DFT results

Experimentally, YNiAl (P-62m) has a = 7.045, c = 3.845 Å (hexagonal ZrNiAl type, 300 K, powder XRD). YNiAl (P-62m) was studied in revTPSS, where its lattice parameter a equals 6.887 Å and its unit cell dimension c equals 3.888 Å.